monoclinic N₂OSe₃ [Cc] by HISS+SOC => calculated band gap 2.5 eV
tetragonal GaGeMn [P4/nmm], -2.4% biaxial strain in the (100) plane by r2SCAN meta-GGA => calculated band gap 0.0 eV
MgAg2GeSe4 [I-42m] by DFT-LDA (remark: doubtful: the gap is so narrow that the bands may be crossed or inverted) => calculated band gap 0.0 eV
CaWO4 [I41/a], -2% uniaxial strain along [001] by RS-DDH => calculated band gap 6.7 eV
rhombohedral Br₆KPb₂Tl [R3], on the lattice of KTlSn2Br6 by r2SCAN meta-GGA => calculated band gap 3.1 eV
hexagonal CuGe₂La₂Pd [P6̄m2], +0.8% uniaxial strain along [1-100] by r²SCAN+SOC => calculated band gap 0.0 eV
rhombohedral AlInO₃ [R3m], +1% uniaxial strain along [11-20] by DFT (PBEsol) => calculated band gap 2.1 eV
InGe2Sb [I-42d] by MS2 => calculated band gap 0.0 eV
monoclinic BiF₅Pb [C2/c] by r2SCAN meta-GGA => calculated band gap 4.1 eV
tetragonal SnTe₄Zr [I4̄], on the lattice of TiSnTe4 by DFT (PBEsol) => calculated band gap 0.0 eV
tetragonal CdCuLa₂ [P4/mmm] by r²SCAN+SOC => calculated band gap 0.0 eV
ZnCdGe2P3As [P1], on the lattice of ZnCdSi2P3As by r²SCAN+rVV10 => calculated band gap 1.2 eV
Nb4Mo [I4/m], +1% biaxial strain in the (001) plane by HSEsol => calculated band gap 0.0 eV
monoclinic KNaO₅S₂ [P2₁/m] by DFT (PBEsol) => calculated band gap 3.5 eV
monoclinic Mg₃Nb₂O₈ [C2/m], -1.5% uniaxial strain along [001] by HSE06 hybrid DFT => calculated band gap 6.1 eV
orthorhombic N₅Ta₃, +2.25% biaxial strain in the (010) plane by HSE06 hybrid DFT => calculated band gap 1.9 eV
triclinic Al₃As₄GaMg₄O₄ [P1] by HSE06 hybrid DFT => calculated band gap 2.0 eV
monoclinic Br₅ClPb₂Zn [Cm] by DD-r²SCANH => calculated band gap 4.7 eV
3R-GaSe, -0.8% uniaxial strain along [11-20] by r²SCAN+D3(BJ) => calculated band gap 1.5 eV; vs experiment: unstrained GaSe (R3m): band gap 2.01 eV (295 K, photoluminescence peak)
monoclinic Al₂As₄Sr₃ [C2/c], at 1.5 GPa by HSEsol => calculated band gap 1.7 eV
trigonal Ge₂S₃Te [P3m1], on the lattice of Hf2S3Te by HSE06 hybrid DFT => calculated band gap 0.0 eV
monoclinic C₃CdMg₂N₆ [C2/m] by HSE06 hybrid DFT => calculated band gap 4.2 eV
zinc-blende MgTe, +1.6% biaxial strain in the (001) plane by HSE06 hybrid DFT => calculated band gap 3.1 eV; vs experiment: unstrained MgTe (zincblende, F-43m): band gap 3.4 eV (direct, low temperature)
tetragonal CuRu₂Y₃ [P4/mmm] by HSE06 hybrid DFT => calculated band gap 0.0 eV